{"formula": "monoclinic Cd2Si2As3P", "sg": "C2, no. 5", "xc": "r²SCAN shifted to the HSE06 gap", "index of refraction for a-polarized light (589 nm)": 3.79, "index of refraction along b at a wavelength of 589 nm": 3.81, "n(589 nm, E ⊥ ab)": 3.82}
{"formula": "monoclinic AlTeI", "sg": "C2/m, no. 12", "xc": "r²SCAN+rVV10 shifted to the HSE06 gap", "index of refraction at 589 nm along a principal axis tilted 58° from a": 2.36, "index of refraction at 589 nm for light polarized 31° from the c-axis": 2.48, "index of refraction along b at a wavelength of 589 nm": 2.50}
{"formula": "monoclinic Pu2YTl3S6", "sg": "C2/m, no. 12", "xc": "r²SCAN+rVV10 shifted to the HSE06 gap", "n(589 nm, E ⊥ ab)": 2.58, "index of refraction for a-polarized light (589 nm)": 2.66, "index of refraction along b at a wavelength of 589 nm": 2.70}
{"formula": "monoclinic C5H4O3", "sg": "P21/c, no. 14", "xc": "r²SCAN+rVV10 shifted to the HSE06 gap", "index of refraction at 589 nm for light polarized 40° from the c-axis": 1.48, "index of refraction at 589 nm along a principal axis tilted 38° from a": 1.86, "index of refraction along b at a wavelength of 589 nm": 1.88}
{"formula": "trigonal CoNaIO6", "sg": "P312, no. 149", "xc": "r²SCAN shifted to the HSE06 gap", "ordinary refractive index at 589 nm": 2.24, "n (E ∥ c, λ = 589 nm)": 1.93}
{"formula": "rhombohedral FeInB2O6", "sg": "R-3, no. 148", "xc": "r²SCAN+U shifted to the HSE06 gap", "ordinary refractive index at 589 nm": 1.98, "n (E ∥ c, λ = 589 nm)": 1.89}
{"formula": "NaMnI3", "sg": "P21/m", "xc": "r²SCAN+U+rVV10 shifted to the HSE06 gap", "index of refraction at 589 nm along a principal axis tilted 31° from a": 2.09, "index of refraction along b at a wavelength of 589 nm": 2.12, "index of refraction at 589 nm for light polarized 44° from the c-axis": 2.14}
{"formula": "Mg2MnTe3", "sg": "Cc", "xc": "r²SCAN+rVV10 shifted to the HSE06 gap", "index of refraction at 589 nm approximately perpendicular to the bc-plane": 2.45, "refractive index at 589 nm nearly normal to the ac plane": 2.45, "n (E ∥ c, λ = 589 nm)": 2.47}
{"formula": "trigonal NiCaSrF6", "sg": "P-31c, no. 163", "xc": "r²SCAN+U shifted to the HSE06 gap", "ordinary refractive index at 589 nm": 1.46, "n (E ∥ c, λ = 589 nm)": 1.44}
{"formula": "monoclinic C19H16BrNO", "sg": "P21, no. 4", "xc": "r²SCAN+rVV10 shifted to the HSE06 gap", "index of refraction along b at a wavelength of 589 nm": 1.82, "index of refraction at 589 nm along a principal axis tilted 43° from a": 1.82, "index of refraction at 589 nm for light polarized 32° from the c-axis": 1.95}
{"formula": "triclinic PbAg2LiF8", "sg": "P1, no. 1", "xc": "r²SCAN shifted to the HSE06 gap", "index of refraction at 589 nm for light polarized 19° from the c-axis": 1.30, "principal refractive index at 589 nm (38° from b)": 1.51, "index of refraction at 589 nm approximately perpendicular to the bc-plane": 1.71}
{"formula": "orthorhombic AuYBaTeSe2", "sg": "Cmcm, no. 63", "xc": "r²SCAN+rVV10 shifted to the HSE06 gap", "index of refraction for a-polarized light (589 nm)": 3.19, "index of refraction along b at a wavelength of 589 nm": 3.02, "n (E ∥ c, λ = 589 nm)": 3.15}
{"formula": "KTlPb2Cl6", "sg": "R3", "xc": "r²SCAN shifted to the HSE06 gap with spin–orbit coupling", "ordinary refractive index at 589 nm": 2.09, "n (E ∥ c, λ = 589 nm)": 2.04}
{"formula": "C16H16ClNO2S", "sg": "P-1", "xc": "r²SCAN+rVV10 shifted to the HSE06 gap", "index of refraction at 589 nm approximately perpendicular to the bc-plane": 1.70, "principal refractive index at 589 nm (24° from b)": 1.81, "index of refraction at 589 nm for light polarized 25° from the c-axis": 2.11}
{"formula": "Fe2SnBr6Cl2", "sg": "P-3", "xc": "r²SCAN+U+rVV10 shifted to the HSE06 gap", "ordinary refractive index at 589 nm": 2.65, "n (E ∥ c, λ = 589 nm)": 2.44}
{"formula": "rhombohedral LAO", "sg": "R-3c, no. 167", "xc": "r²SCAN shifted to the HSE06 gap", "ordinary refractive index at 589 nm": 2.06, "n (E ∥ c, λ = 589 nm)": 2.05, "measured": "refractive index = 2 (at 1240 nm, spectroscopic ellipsometry), refractive index = 2 (single crystal, at 611 nm)"}